DFT results

Task: estimate the PBEsol result for hexagonal CuNiPdSi₃Y₃ (space group P6̄) (-2.4% (0001) biaxial strain).
Answer: density of states within about 0.2 eV of the Fermi level 0.390 states/eV per atom, energy relative to the unstrained cell 10.12 meV/atom and mean in-plane stress, positive in tension -4.052 GPa

Q: What does r2SCAN+SOC give for tetragonal CuPt₅ (space group P4/mmm)?
A: The density of states within about 0.2 eV of the Fermi level is 1.317 states/eV per atom.

Task: estimate the r2SCAN+SOC result for cubic Bi₂CdSn (space group Fm3̄m) (at p = 3 GPa).
Answer: density of states within about 0.2 eV of the Fermi level 0.603 states/eV per atom and mean Fermi velocity 7.382 10⁵ m/s

Task: estimate the r2SCAN+SOC result for tetragonal Ga₂Ir₃Nb (space group P4/mmm) (at p = 5 GPa).
Answer: density of states within about 0.2 eV of the Fermi level 0.266 states/eV per atom

Q: What does PBEsol give for hexagonal palladium silicide (space group P6₃/mmc) (at p = 10 GPa)?
A: The density of states within about 0.2 eV of the Fermi level is 0.415 states/eV per atom.

Q: What does PBEsol give for cubic CoCu₄In (space group F4̄3m) (+1.6% (001) biaxial strain)?
A: The density of states within about 0.2 eV of the Fermi level is 0.824 states/eV per atom, the spin polarisation near the Fermi level is -52.61 %, the largest spin moment on one atom is 1.146 μB, the energy relative to the unstrained cell is 2.852 meV/atom and the mean in-plane stress, positive in tension is 2.518 GPa.

Q: What does HSE06 give for orthorhombic NbPd₂ (space group Immm) (uniaxial ε_[100] = +3%, ε_⊥ = 0)?
A: The density of states within about 0.2 eV of the Fermi level is 0.488 states/eV per atom, the mean Fermi velocity is 6.384 10⁵ m/s, the energy relative to the unstrained cell is 11.21 meV/atom and the uniaxial stress, positive in tension is 7.686 GPa.

Q: What does optB88-vdW give for orthorhombic Hg₂Mn₂STe₃ (space group Pmmm)?
A: The density of states within about 0.2 eV of the Fermi level is 0.409 states/eV per atom, the spin polarisation near the Fermi level is 26.76 % and the largest spin moment on one atom is 4.297 μB.

Q: What does r2SCAN give for B2 CoGa (space group Pm-3m) (at 15 GPa)?
A: The density of states within about 0.2 eV of the Fermi level is 0.552 states/eV per atom and the mean Fermi velocity is 2.860 10⁵ m/s.

Q: What does r2SCAN give for Sn2Cd3Se2Te3 (space group R-3m)?
A: The density of states within about 0.2 eV of the Fermi level is 0.158 states/eV per atom.

Q: What does PBEsol give for orthorhombic Co₂Mn₄NiPd (space group Amm2)?
A: The density of states within about 0.2 eV of the Fermi level is 0.558 states/eV per atom, the spin polarisation near the Fermi level is 56.92 % and the largest spin moment on one atom is 3.371 μB.

Task: estimate the LDA result for tetragonal CoCuPt₄Ru₂ (space group P4/mmm) (-1.5% (001) biaxial strain).
Answer: density of states within about 0.2 eV of the Fermi level 1.308 states/eV per atom, spin polarisation near the Fermi level -8.28 % and largest spin moment on one atom 1.615 μB

Task: estimate the LDA result for Mn3Sn (space group P63/mmc).
Answer: density of states within about 0.2 eV of the Fermi level 1.513 states/eV per atom, spin polarisation near the Fermi level 57.97 % and largest spin moment on one atom 1.401 μB
In the lab, it shows an ordered moment of 3 μB (for Mn, by neutron diffraction).

Task: estimate the SCAN+rVV10 result for hexagonal Hf₆Sb₂V (space group P6̄2m) (sheared by +3.6% between the [11̄00] and [0001] axes).
Answer: density of states within about 0.2 eV of the Fermi level 0.759 states/eV per atom

Task: estimate the r2SCAN result for NaCl-type neptunium monotelluride.
Answer: density of states within about 0.2 eV of the Fermi level 2.474 states/eV per atom, mean Fermi velocity 1.081 10⁵ m/s, spin polarisation near the Fermi level 85.65 % and largest spin moment on one atom 4.079 μB

Task: estimate the LDA (VWN) result for tetragonal CaGeHg (space group P4/nmm).
Answer: density of states within about 0.2 eV of the Fermi level 0.308 states/eV per atom

Q: What does PBEsol give for ScHfCoNi (space group F-43m) (+3.38% shear strain between [001] and [110])?
A: The density of states within about 0.2 eV of the Fermi level is 0.847 states/eV per atom, the mean Fermi velocity is 4.102 10⁵ m/s, the energy relative to the unstrained cell is 2.957 meV/atom and the shear stress is 1.881 GPa.

Q: What does HSE06 give for tetragonal Cu₂NbTi₃ (space group P4/mmm) (remark: doubtful: the average over energy may be far from the value at the Fermi level itself, and can even change the other way)?
A: The density of states within about 0.2 eV of the Fermi level is 0.783 states/eV per atom.

Task: estimate the rMS-RPBEl result for rhombohedral HgPtSr₂ (space group R3m).
Answer: density of states within about 0.2 eV of the Fermi level 0.582 states/eV per atom

Q: What does PBEsol give for LaNi2Al5 (space group Immm)?
A: The density of states within about 0.2 eV of the Fermi level is 0.344 states/eV per atom.

Task: estimate the LDA result for tetragonal Ir₂NbRu (space group P4/mmm).
Answer: density of states within about 0.2 eV of the Fermi level 0.688 states/eV per atom and mean Fermi velocity 5.168 10⁵ m/s

Q: What does r2SCAN give for orthorhombic GeSi₃W₂ (space group Amm2)?
A: The density of states within about 0.2 eV of the Fermi level is 0.302 states/eV per atom.

Task: estimate the PBEsol result for tetragonal AlGeTa (space group I4mm).
Answer: density of states within about 0.2 eV of the Fermi level 0.814 states/eV per atom and mean Fermi velocity 3.634 10⁵ m/s

Task: estimate the WC result for hexagonal dinickel silicide.
Answer: density of states within about 0.2 eV of the Fermi level 0.554 states/eV per atom